crystal; space group; system; method; volume per atom [A^3/atom]; experimental value
Au3Ag7; C2/m; -; EAM (force field); 16.8; -
Mn2Sn; P-62m; spins ferromagnetic; DFT-PBEsol; 15.8; Mn2Sn (P63/mmc): volume 15.23 Å³/atom (diffraction)
Fe7Pt2Pd5; P4/mmm; -; PET-OMat-S (machine-learned potential); 13.8; -
CaMg2Co; Cmcm; -; DFT-PBEsol; 20.9; -
Rb4Te3Se; Pm; +1.5% biaxial strain in the (001) plane; DFT-PBEsol; 37.4; -
Bi2RuTiO6; C2/m; at 4 GPa; DFT (r2SCAN); 12.3; -
Hf3SnC4; Pm; -; PET-OMat-S (machine-learned potential); 14.1; -
wurtzite CdSe; P63mc; +1.2% uniaxial strain along [1-100]; DFT (r2SCAN); 29.0; unstrained CdSe (P63mc): volume 28.05 Å³/atom (diffraction)